Computed values

Fe5 W1 (P-62m), in the WNi5 lattice by r²SCAN => net magnetization 1.72 μB per atom
Sn2Ge3SeTe4 (Imm2) by LDA => average volume per atom 27.0 Å3/atom
Ge1 Rh2 (P-62m) by r²SCAN => average volume per atom 14.3 Å3/atom [experimental value: Ge1 Rh2 (Pnma): volume = 13.73 Å³/atom (diffraction)]
Ta2 Ti1 W4 (R-3m) by EAM (force field) => frequency of the lowest Γ-point optical mode (negative values denote imaginary frequencies) 112.0 cm⁻¹
HfZrInAl (P4mm) by PET-OMat-S (machine-learned potential) => single-crystal elastic constant C44 74.59 GPa, ν_H 0.270, polycrystalline longitudinal elastic wave velocity v_l 4.475 km s⁻¹, polycrystalline transverse sound velocity 2.514 km s⁻¹, Debye temperature Θ_D from the average sound velocity 304.2 K
LiAg2Ga3O6 (C2/m) by GGA-PBEsol => hole effective mass m_h* harmonically averaged over directions 1.399 mₑ, G_Hill 42.21 GPa, VRH-averaged elastic modulus E 115.1 GPa, highest Gamma-point phonon wavenumber of the calculated cell 672.2 cm⁻¹, ν_H 0.363, polycrystalline longitudinal elastic wave velocity v_l 5.596 km s⁻¹
Al1 Ca2 N1 O2 (Cmc21) by LDA => average volume per atom 14.2 Å3/atom
Ag1 Al4 Ni3 (Cmmm) by r²SCAN => electronic density of states near the Fermi level (within about 0.2 eV) 0.314 states/eV per atom
Ge1 Mg1 Mn1 (P4/nmm) by r²SCAN => net magnetization 1.17 μB per atom
Mo2 Pt1 W1 (Ama2) by EAM (force field) => frequency of the lowest Γ-point optical mode (negative values denote imaginary frequencies) 92.61 cm⁻¹
Cd4SeTe3 (Pm), -1% biaxial strain in the (001) plane by r²SCAN => average volume per atom 33.3 Å3/atom
Ba4 Bi5 Zn1 (C2/m) by optB88-vdW => average volume per atom 39.7 Å3/atom
Se1 Sn1 Sr2 Te3 (Ama2) by HSE (remark: without LO-TO splitting) => top zone-centre optical mode 213 cm⁻¹
eta-AuSn4 (Ccce), (010) in-plane biaxial strain of +0.8% by LDA => electronic density of states near the Fermi level (within about 0.2 eV) 0.463 states/eV per atom
In3Al2GaSb6 (P31m) by HSE => electron effective mass m* 0.07 mₑ
rock-salt CdS (Fm-3m), +1% biaxial strain in the (110) plane by GGA-PBEsol => ΔE vs. the undeformed cell 1.422 meV atom⁻¹, average in-plane stress (tensile positive) 1.361 GPa
ordered Cs0.25K0.25Rb0.5MgBi (I4mm), in the CsKRb2Mg4Sb4 lattice by r²SCAN (remark: doubtful) => static k value 11.7
B1 N1 (P-6m2), uniaxial ε_[0001] = +1.5%, ε_⊥ = 0 by r2SCAN+rVV10 => frequency of the lowest Γ-point optical mode (negative values denote imaginary frequencies) 50.94 cm⁻¹
InAlPAs (P3m1), at 1 GPa by HSE => computed bandgap energy 2.12 eV
MoNi4 (I4/m), +1.5% biaxial strain in the (001) plane by TM => computed bandgap energy 0.00 eV [experimental value: unstrained MoNi4 (I4/m): band gap = 0 eV (metallic, no gap)]
Co2 Ge1 (Fm-3m) by r²SCAN (remark: doubtful) => spin polarization near E_F -72.37 %, maximum spin magnetic moment on a single atom 0.744 μB
CsOsF6 (R-3m) by GGA-PBEsol => heat of formation -2.19 eV/atom
Cs1 F6 K1 Pb1 (P3m1) by vdW-DF-C09 => highest Gamma-point phonon wavenumber of the calculated cell 487.8 cm⁻¹
Ag2 Sr1 Te2 (P-3m1) by MS2 => hole effective mass m_h* harmonically averaged over directions 0.230 mₑ
Sc2InY2N5 (C2/m) by GGA-PBEsol => incompressibility 181 GPa
F6 Rb1 Ta1 (Fm-3m), -1% uniaxial deformation along [001] by WC => ΔE vs. the undeformed cell 0.344 meV atom⁻¹, axial stress under uniaxial loading (tensile positive) -0.420 GPa
Na1 Pb1 Sb1 (P63mc) by r²SCAN (remark: doubtful: the gap is so narrow that the bands may be crossed or inverted) => computed bandgap energy 0.10 eV
Cr1 Rh4 (I4/m), +0.5% uniaxial deformation along [100] by WC => computed bandgap energy 0.00 eV
MgIn2Se4 (I-42m) by r²SCAN => frequency of the lowest Γ-point optical mode (negative values denote imaginary frequencies) 65.25 cm⁻¹
SrHfO3 (R-3c) by MACE-MPA-0 (machine-learned potential) => heat of formation -3.55 eV/atom [experimental value: SrHfO3 (monoclinic): formation enthalpy = -1783.6 kJ/mol (298 K)]
Ga1 Ge1 Li1 (F-43m) by GGA-PBEsol => electronic density of states near the Fermi level (within about 0.2 eV) 0.032 states/eV per atom
Al1 Pt1 Zr1 (P63/mmc) by r²SCAN => average volume per atom 17.2 Å3/atom